Calculated properties

GaPt$_4$Sn [P4/mmm] | LAK | calculated band gap 0.00 eV
AlC$_2$Nb$_2$Ti [P6$_3$/mmc] | DFT (LDA) (remark: doubtful: it includes the strain energy of another functional's geometry) | E$_f$ -0.72 eV atom⁻¹
Ba$_2$Br$_2$HgO$_2$ [C2/m], +2.4% [001] uniaxial strain | DFT-PBEsol | calculated minimum direct energy gap 3.741 eV
CaGaN [P4/nmm] | DFT-r2SCAN | density ρ 4.296 g/cm³ | mean nearest-neighbor separation 2.038 Å | unit-cell parameter a 3.567 Å | lattice constant c 7.521 Å | average distance from the Ga site to its first coordination shell 1.847 Å [experiment: a = 3.57, c = 7.558 Å (Z phase, filled θ-CuTi type); CaGaN (phase not stated): density 4.268 g/cm³ (tetragonal, X-ray density)]
chalcopyrite silver thioaluminate | r2SCAN+D3(BJ)-ATM | low-frequency dielectric constant 7.5
ordered Mg$_{0.4}$Zn$_{0.6}$S$_{0.6}$Te$_{0.4}$ [R3m], -1% [1$\bar{1}$00] uniaxial strain | DFT-HSE06 | lowest q = 0 optical phonon frequency ν$_{opt}$ (minus sign if imaginary) 29.55 cm-1
tetragonal zircon bismuth vanadium tetraoxide [I4$_1$/amd], (001) biaxial strain, ε$_∥$ = +2.25%, ε$_⊥$ = 0 | DFT-PBEsol (remark: without LO-TO splitting) | ω$_{max}$(Γ) 835 cm-1 [experiment: unstrained BiVO4 (I41/amd): highest zone-centre phonon 858 cm⁻¹ (Raman)]
O$_{12}$Pb$_3$Sr$_4$Zr [P$\bar{1}$], (010) biaxial strain, ε = -1.6% | r2SCAN+SOC | calculated band gap 1.81 eV
CuAu-ordered Ga$_{0.5}$Al$_{0.5}$N, strained +1.12% in shear between [100] and [001] | PBEsol+D3(BJ) | E$_{strain}$ 0.689 meV atom⁻¹ | shearing stress (τ) 1.822 GPa
ordered NaAl$_{0.5}$Ga$_{0.5}$S$_2$ [I$\bar{4}$2m], same cell size and shape as Na$_2$AlGaSe$_4$ | DFT-PBEsol (remark: without LO-TO splitting) | ω$_{max}$(Γ) 420 cm-1
Rb2In2As2O [C2/m] | DFT-PBEsol | E$_f$ -0.74 eV atom⁻¹
CoGaK$_2$O$_4$ [Pm] | DFT-r2SCAN | E$_f$ -1.60 eV atom⁻¹